PbCu$_2$HgSeS$_3$ (space group Cm)
functional: DFT-r2SCAN
net magnetic moment μ: 0.00 Bohr magnetons per atom

(3 3 1)-oriented Zintl phase NaTl surface
functional: DFT-r2SCAN
surface energy: 0.35 J/m2

Ti2Si3 (space group Pmmn), (112) surface, slab: large
functional: RPBE
adsorption energy of atomic hydrogen at the GGA-RPBE level: -0.161 eV

(1 0 1)-oriented LuSnO surface (space group P4/nmm)
functional: DFT-r2SCAN
surface energy: 0.92 J/m2

Mn$_3$RuAl$_4$ (space group Pmma)
functional: DFT-r2SCAN
theoretical electronic band gap: 0.00 eV

WRh (space group Pmma)
functional: DFT-r2SCAN
modulus of rigidity (G): 151 GPa
Young's modulus: 390 GPa

KH$_2$AsO$_4$ (space group Fdd2)
functional: G₀W₀@r2SCAN
theoretical G₀W₀ quasiparticle band gap: 7.76 eV

Ce$_4$Ni$_3$Pt (space group Pmm2)
functional: DFT-r2SCAN
crystal density: 8.91 g/cm³
energy above the convex hull of competing phases: 108 meV per atom
cohesive energy: 4.93 eV/atom
N(E$_F$): 2.06 per eV per atom

coesite (SiO2) (space group C2/c)
functional: DFT-r2SCAN
compression modulus: 105 GPa
expt.: bulk modulus = 96 GPa (coesite (monoclinic), single crystal, X-ray diffraction P-V data)

LaNi4As2 (space group P42/mnm)
functional: DFT-r2SCAN
crystal density: 8.36 g/cm³
energy above the convex hull of competing phases: 91 meV per atom
cohesive energy: 4.62 eV/atom
N(E$_F$): 0.82 per eV per atom

Sn$_3$WO$_6$ (space group P$\bar{1}$)
functional: DFT-HSE06
theoretical electronic band gap: 1.82 eV

(2 1 0)-oriented tetragonal MoO$_2$ surface
functional: r2SCAN+U+rVV10
surface energy: 1.69 J/m2

La$_4$As$_3$ (space group I$\bar{4}$3d)
functional: DFT-PBEsol
crystal density: 6.92 g/cm³
energy above the convex hull of competing phases: -29 meV per atom
N(E$_F$): 1.02 per eV per atom

Rb4TlSbCl12 (space group P4/mmm)
functional: DFT-HSE06
theoretical electronic band gap: 1.81 eV

(0 0 1)-oriented MnCo$_4$Ga$_5$ surface (space group P4/mmm)
functional: DFT-r2SCAN
surface energy: 1.48 J/m2

olivine-type Mn$_2$SiS$_4$
functional: r2SCAN+rVV10
mean atomic volume: 19.4 A^3/atom
expt.: volume = 20.00 Å³/atom (diffraction)

TiVO4 (space group C2221)
functional: DFT-HSE06
maximum local magnetic moment: 0.76 μB
magnetization: 0.17 T
energy change from FM to the most stable non-FM ordering: 7 meV per magnetic atom

Tb$_2$Ni$_2$In (space group Cmmm)
functional: DFT-r2SCAN
modulus of rigidity (G): 38 GPa
Young's modulus: 99 GPa

ErVO3 (space group Pnma), (121) surface, on: anion
functional: DFT-r2SCAN
ΔE_H* (anion site): -0.02 eV

CsBi$_2$CuS$_4$ (space group Cmc2$_1$)
functional: r2SCAN+rVV10
crystal density: 5.96 g/cm³
energy above the convex hull of competing phases: 3 meV per atom
cohesive energy: 3.46 eV/atom

PbIn$_2$S$_4$ (space group Pnma)
functional: HSE06 with spin-orbit coupling
theoretical electronic band gap: 2.02 eV

In$_2$GaSb$_3$ (space group I$\bar{4}$m2)
functional: DFT-HSE06
theoretical electronic band gap: 0.37 eV

(0 1 0)-oriented La$_3$Ru$_8$B$_6$ surface (space group Fmmm)
functional: DFT-r2SCAN
remark: on the La3Ru2 side of (010), O next to La, H to La and Ru
energy barrier for H$_2$O dissociation from the molecularly adsorbed state (r²SCAN): 0.02 eV
TS energy for H$_2$O bond scission calculated with the r2SCAN meta-GGA: -0.924 eV

Rb3Mo2Cl9 (space group P63/mmc)
functional: r2SCAN+U+rVV10
mean atomic volume: 27.2 A^3/atom
expt.: volume = 27.00 Å³/atom (diffraction)

(0 1 0)-oriented NbTe$_5$ surface (space group Cmcm)
functional: r2SCAN+rVV10
work function φ: 4.24 eV

Li24Nb7TcO32 (space group Cm)
functional: DFT-r2SCAN
mean atomic volume: 9.2 A^3/atom

InGa$_{35}$N$_{36}$ (space group P3m1)
functional: r2SCANh
E$_{form}$: -0.65 eV/atom

(0001)-oriented Pd$_3$Tl$_2$Se$_2$ surface (space group R$\bar{3}$m)
functional: DFT-r2SCAN
work function φ: 4.55 eV

Th4SiS3 (space group I4/mmm)
functional: r2SCAN+rVV10
mean atomic volume: 24.3 A^3/atom

(1 $\bar{2}$ 2)-oriented Li$_3$Cu$_8$ surface (space group P$\bar{1}$)
functional: DFT-r2SCAN
work function φ: 4.04 eV

UHf$_3$N$_4$ (space group R$\bar{3}$m)
functional: DFT-r2SCAN
compression modulus: 253 GPa

Mn$_2$ScO$_6$ (space group P$\bar{3}$1m)
functional: DFT-r2SCAN
E$_{form}$: -2.36 eV/atom